First-principles data

crystal  space group  system  expt.  functional  remark  highest optical phonon frequency at Γ [cm⁻¹]
BaFe2Si2N  I4/mmm, tetragonal  -  -  DFT-r2SCAN  without LO-TO splitting  889
V4MoAl  P4/mmm  -  -  DFT-HSE06  without LO-TO splitting  349
GeS  P3m1, trigonal  -  -  r2SCAN+rVV10  without LO-TO splitting  377
TiNiCuAl  F-43m  -  -  vdW-DF-C09  without LO-TO splitting  330
antiperovskite Ba3SnO  Pm-3m, cubic  -  -  PET-OMAD-S (machine-learned potential)  without LO-TO splitting  151
FeNi7  Fm-3m, cubic  -  -  DFT-r2SCAN  without LO-TO splitting  308
Ag2SnCdCl6  R3, rhombohedral  -  -  DFT (LDA)  without LO-TO splitting  265
Ag2InGaF6  C2/m, monoclinic  fixed Ag2AuGaF6 cell  -  PET-MAD-S 1.6 (machine-learned potential)  without LO-TO splitting  543
Li2InGaSeTe3  P1, triclinic  6 GPa  -  DFT-HSE06  without LO-TO splitting  369
Pt2AgAu5  I4/mmm, tetragonal  uniaxial [110] strain of -1%  -  EAM (force field)  without LO-TO splitting  168
Ga4AlN4P  R3m, rhombohedral  -  -  PET-OMAD-S (machine-learned potential)  without LO-TO splitting  671
chalcopyrite ZnGeAs2  I-42d  +3.6% biaxial strain in the (001) plane  unstrained ZnGeAs2 (I-42d): highest zone-centre phonon = 276 cm⁻¹ (room-temperature micro-Raman)  DFT (LDA)  without LO-TO splitting  265
TaS2  R-3m  -  TaS2 (2H, P63/mmc): highest zone-centre phonon = 404 cm⁻¹ (single crystal, 300 K, Raman spectroscopy)  DFT (LDA)  without LO-TO splitting  378
AlBN2  R3m, rhombohedral  15 GPa  -  DFT-r2SCAN  without LO-TO splitting  1217
Ta3In  Pm-3n, cubic  6 GPa  -  SG4  without LO-TO splitting  225
KSrHgAs  F-43m  -  -  DFT-PBEsol  without LO-TO splitting  148